[DFT (r2SCAN)] Ti2(CN2)N2 [I4/mmm]: net spin moment = 0.0 Bohr magnetons per atom
[hybrid DFT (HSE06)] SrB7C2N4H3 [P1]: net spin moment = 0.0 Bohr magnetons per atom
[r²SCAN+rVV10] RbGdIn₇Ga₃Te₁₂ [No. 5] (remark: the magnetic order is undecided): net spin moment = 0.3 Bohr magnetons per atom
[DFT-PBEsol] CsPt₅SnTe₂ [No. 65]: net spin moment = 0.0 Bohr magnetons per atom
[r²SCAN+rVV10] Ga₄AsPS₃ [No. 29]: net spin moment = 0.0 Bohr magnetons per atom
[DFT (r2SCAN)] Zr₁₇N₁₈ [No. 166] (remark: the magnetic order is undecided): net spin moment = 0.0 Bohr magnetons per atom
[DFT (r2SCAN)] LiHf₇Si₇Te₇ [No. 15]: net spin moment = 0.0 Bohr magnetons per atom
[DFT (r2SCAN)] MnCoNiGa [No. 216]: net spin moment = 1.3 Bohr magnetons per atom [expt.: saturation moment per atom = 1.117 μB (5 K, SQUID magnetometry)]